According to vdW-DF2, Ti5NbCN5 (No. 156) has a volume of 10.5 Å³/atom.

According to HSE12s, ZnY2ScN (P4/mmm) has a volume of 20.2 Å³/atom.

According to MACE-MPA-0 (machine-learned potential), MgHfZnGa (No. 47) ((010)-plane biaxial strain: +2.25%) has a volume of 18.2 Å³/atom.

According to MACE-MPA-0 (machine-learned potential), PtV2Si2 (No. 127) has a volume of 13.7 Å³/atom.

According to PBEsol, ZrNiGe (No. 62) has a volume of 15.2 Å³/atom.

As measured, unstrained CuMoO4 (P-1) has a volume of 11.13 Å³/atom (diffraction). According to PBEsol, copper molybdate-III ((010)-plane biaxial strain: -4.5%) (remark: not the ground state; doubtful) has a volume of 10.4 Å³/atom.

At the r2SCAN level, Ta5Mo (No. 10) shows a volume of 17.6 Å³/atom.

At the rVV10 level, Zr2SnS5Se (No. 156) (P = 1 GPa) shows a volume of 23.1 Å³/atom.

At the r2SCAN level, Nb6GaBi (No. 200) shows a volume of 18.3 Å³/atom.

At the LDA level, InClBr2 (Cm) shows a volume of 28.2 Å³/atom.

According to r2SCAN, TaMoIr2 (Cmmm) has a volume of 15.3 Å³/atom.

According to HSE06, TaMo8 (No. 139) has a volume of 15.7 Å³/atom.

According to PET-OMAD-S (machine-learned potential), CsRbS (No. 131) has a volume of 40.4 Å³/atom.

As measured, unstrained PdSb2 (Pa-3) has a volume of 22.45 Å³/atom (diffraction). According to PBEsol, palladium diantimonide (No. 58) (+1.2% uniaxial strain parallel to [010]) has a volume of 23.5 Å³/atom.

According to PBEsol, Hf2Nb2PdIn (No. 6) has a volume of 18.5 Å³/atom.

At the vdW-DF3-opt1 level, gallium monoxide (No. 44) shows a volume of 15.2 Å³/atom.

Measurements on GeS2 (I-42d) find a volume of 22.88 Å³/atom (diffraction). At the r2SCAN+D3(BJ)-ATM level, germanium disulfide (No. 186) shows a volume of 20.0 Å³/atom.

According to LDA, WInO4 (No. 65) ((001)-plane biaxial strain: +1%) has a volume of 11.9 Å³/atom.

At the PBEsol level, La3Zn2Si (No. 123) shows a volume of 24.8 Å³/atom.

According to r2SCAN+SOC, RhSbSe (No. 198) has a volume of 20.1 Å³/atom.

When GaTe (C2/m) is measured, the volume is 29.94 Å³/atom (diffraction). According to PBEsol, NaCl-type gallium telluride has a volume of 24.3 Å³/atom.

At the HSE12 level, LaIr (No. 12) shows a volume of 30.8 Å³/atom.

At the WC level, Zr4InSiN2 (No. 187) shows a volume of 16.2 Å³/atom.

At the PET-OMat-S (machine-learned potential) level, Ag2ZnGeTe4 (No. 121) shows a volume of 31.6 Å³/atom.

According to TM, SrSc2HfO6 (No. 148) has a volume of 15.1 Å³/atom.

According to HSE06, ordered AuCd0.5Zn0.5 (No. 123) has a volume of 17.4 Å³/atom.

At the PET-MAD-S 1.6 (machine-learned potential) level, HfTaGaC (No. 164) ((11-20)-plane biaxial strain: -1%) shows a volume of 15.0 Å³/atom.

According to r2SCAN+rVV10, WNbAl10 (No. 149) has a volume of 15.4 Å³/atom.

At the LDA level, ordered Mg0.4Cd0.6O (No. 44) shows a volume of 14.0 Å³/atom.

In the lab, BaSi2 (P-3m1) shows a volume of 25.20 Å³/atom (diffraction). According to PET-OMAD-S (machine-learned potential), trigonal barium disilicide (No. 164) has a volume of 24.6 Å³/atom.

At the PET-OMat-S (machine-learned potential) level, YTlPbI6 (No. 149) shows a volume of 48.6 Å³/atom.

At the r2SCAN+D3(BJ) level, SnBr2I2 (No. 15) (P = 3 GPa) shows a volume of 33.7 Å³/atom.